compound; space group; system; measured; functional; remark; magnetic moment per atom [μ_B/atom]
CoBC; P-6m2; -; -; DFT-PBE; -; 0.55
S2V; P-3m1; lattice parameters set to HfS2 values; -; DFT-PBEsol; -; 0.35
CoFe2Ni; P4/mmm; uniaxially strained by +1% along [001]; -; DFT-PBEsol; -; 1.94
GdScTe2; R-3m; uniaxially strained by +1.6% along [1-100]; -; DFT-PBE; -; 1.68
FeMnOS; Pm; -; -; PBE+U; -; 0.00
CoFeNi2; Pmma; -; -; revPBE; -; 1.43
CoCu2Ni4Pt; P3m1; under 7.5 GPa pressure; -; DFT-PBEsol; -; 0.52
LuAg2NiO4; C2/m; -; -; DFT-PBE; -; 0.12
Fe3NiO; Pm-3m; -; -; DFT-PBEsol; doubtful; 1.56
Sb2MnFeO6; R3; -; -; DFT-PBE; not the ground state; 0.74
CoLi4O6Ru; C2; -; -; DFT (r2SCAN); -; 0.00
AlAs2I2V; Cm; uniaxially strained by -3% along [010]; -; PBE+D3(BJ); -; 0.13
ordered CrAs0.5P3.5; Cc; -; -; DFT-PBE; -; 0.20
ordered CeTe0.5S0.5; P4/mmm; -; -; DFT-PBE; doubtful; 0.36
CoRuTaTi; Pmmm; lattice parameters set to TiTaRuAl values; -; DFT (r2SCAN); -; 0.48
Fe3Ni2; P4/mmm; -; Fe0.6Ni0.4 (alloy, Fm-3m): saturation moment per atom 1.78 μB (magnetisation); WC; -; 1.78
CaFeO2; P4/mmm; -; -; DFT-PBE; -; 0.76
Ca2FeGe2O7; P-42_1m; -; -; DFT (r2SCAN); -; 0.00
AlFeLu2O6; I4/m; -; -; TPSS; not the ground state; 0.10
CdCl2-type Cl2Ni; -; under 3 GPa pressure; -; DFT (LDA); -; 0.67
Mn3CoCu2Al6; P4/mmm; at 20 GPa; -; DFT (LDA); -; 0.40
ilmenite-type MnNiO3; R-3; +1.6% biaxial strain in the (0001) plane, other dimensions held; unstrained MnNiO3 (R-3): saturation moment per atom 0.152 μB (0 K); PBE+rVV10L+U; -; 0.20
CsI3Mn; P6_3/mmc; (0001)-plane biaxial strain: +2%; -; DFT (r2SCAN); -; 0.00
GdPd3; Pm-3m; -0.8% biaxial strain in the (110) plane; unstrained GdPd3 (cubic AuCu3 type, Pm-3m): saturation moment per atom 1.75 μB (1.8 K, isothermal magnetisation); DFT (r2SCAN); -; 1.81
ordered VTa0.5Nb0.5O4; C2/m; uniaxially strained by +3% along [100]; -; DFT-PBE; -; 0.33
BaCoF4; Cmc2_1; -; -; PBE+U; -; 0.00
CuMnSb; I-4m2; (001)-plane biaxial strain: -1%; -; DFT-PBE; -; 0.00
pyrophanite (MnO3Ti); -; -; -; DFT (r2SCAN); -; 0.00
CoSiTi2; F-43m; (001)-plane biaxial strain: +2%; -; DFT-PBE; -; 0.75
FeNi4Pd2Pt; Pmm2; (010)-plane biaxial strain: +0.5%; -; DFT-PBEsol; -; 0.80
BiKO6Ru2; Imm2; uniaxially strained by -1.5% along [001]; -; DFT (r2SCAN); -; 0.40
Mn3O4; I41/amd; -; saturation moment per atom 0.264 μB (body-centred tetragonal, 0 K); DFT (r2SCAN); not the ground state; 1.86